Calculated properties

Calculations on K4BaU3O12 (space group Fmm2, No. 42) with r2SCAN+rVV10 with independent particles and HSE06's gap yield a V_d of 27.5, a variation of the optical absorption onset with polarisation of 0.29 eV, an independent-particle electronic dielectric constant of 3.46, a theoretical maximum solar cell efficiency for a film 500 nm thick of 0.0 % and a linear absorption coefficient at a wavelength of 589 nm of 0.00 per μm.

Calculations on Cd2TiNbO6 (space group R-3) with r2SCAN with independent particles and HSE06's gap yield a V_d of 13.2, a variation of the optical absorption onset with polarisation of 0.00 eV, an independent-particle electronic dielectric constant of 4.62, a theoretical maximum solar cell efficiency for a film 500 nm thick of 3.7 % and a linear absorption coefficient at a wavelength of 589 nm of 0.00 per μm.

Calculations on Hg2SnS2Br2 (space group P21/c, No. 14) with r2SCAN+rVV10 with independent particles and HSE06's gap yield a V_d of 9.9, a variation of the optical absorption onset with polarisation of 0.04 eV, an independent-particle electronic dielectric constant of 6.15, a theoretical maximum solar cell efficiency for a film 500 nm thick of 5.0 % and a linear absorption coefficient at a wavelength of 589 nm of 0.00 per μm.

With r2SCAN with independent particles and HSE06's gap, we obtain for Pb2HfTiO6 (space group R3, No. 146) a V_d of 21.7, a variation of the optical absorption onset with polarisation of 0.09 eV, an independent-particle electronic dielectric constant of 3.97, a theoretical maximum solar cell efficiency for a film 500 nm thick of 0.0 % and a linear absorption coefficient at a wavelength of 589 nm of 0.00 per μm.

With r2SCAN with independent particles and HSE06's gap, we obtain for alpha-mercury(I) molybdate (space group C2/c, No. 15) a V_d of 9.7, a variation of the optical absorption onset with polarisation of 0.22 eV, an independent-particle electronic dielectric constant of 5.72, a theoretical maximum solar cell efficiency for a film 500 nm thick of 3.5 % and a linear absorption coefficient at a wavelength of 589 nm of 0.00 per μm.

With r2SCAN with independent particles and HSE06's gap, we obtain for Ag2TaNbO6 (space group R3, No. 146) a V_d of 19.6, a variation of the optical absorption onset with polarisation of 0.02 eV, an independent-particle electronic dielectric constant of 5.30, a theoretical maximum solar cell efficiency for a film 500 nm thick of 0.6 % and a linear absorption coefficient at a wavelength of 589 nm of 0.00 per μm.

Calculations on Ba4SrSn5O15 (space group P4/mmm, No. 123) with r2SCAN+rVV10 with independent particles and HSE06's gap yield a V_d of 27.1, a variation of the optical absorption onset with polarisation of 0.01 eV, an independent-particle electronic dielectric constant of 3.92, a theoretical maximum solar cell efficiency for a film 500 nm thick of 1.8 % and a linear absorption coefficient at a wavelength of 589 nm of 0.00 per μm.

With r2SCAN with independent particles and HSE06's gap, we obtain for AgScHfO4 (space group Pnma, No. 62) a V_d of 34.3.

With r2SCAN with independent particles and HSE06's gap, we obtain for wolframite-type zinc molybdenum oxide a V_d of 19.1, a variation of the optical absorption onset with polarisation of 0.25 eV, an independent-particle electronic dielectric constant of 5.39, a theoretical maximum solar cell efficiency for a film 500 nm thick of 0.2 % and a linear absorption coefficient at a wavelength of 589 nm of 0.00 per μm.

With r2SCAN with independent particles and G0W0's gap, we obtain for α-PbO2-type tin(IV) oxide a V_d of 35.6, a variation of the optical absorption onset with polarisation of 0.49 eV, an independent-particle electronic dielectric constant of 3.71, a theoretical maximum solar cell efficiency for a film 500 nm thick of 0.5 % and a linear absorption coefficient at a wavelength of 589 nm of 0.00 per μm. Measurements on SnO2 (P42/mnm) find an electronic permittivity of 4.05 (average over crystal directions).

With r2SCAN with independent particles and G0W0's gap, we obtain for AlSbO4 (space group P2/c) a V_d of 62.9, a variation of the optical absorption onset with polarisation of 0.59 eV, an independent-particle electronic dielectric constant of 3.34, a theoretical maximum solar cell efficiency for a film 500 nm thick of 0.0 % and a linear absorption coefficient at a wavelength of 589 nm of 0.00 per μm.

With r2SCAN with independent particles and HSE06's gap, we obtain for Cu12Ti4SiO16 (space group I23) a V_d of 15.5, a variation of the optical absorption onset with polarisation of 0.00 eV, an independent-particle electronic dielectric constant of 3.42, a theoretical maximum solar cell efficiency for a film 500 nm thick of 0.7 % and a linear absorption coefficient at a wavelength of 589 nm of 0.00 per μm.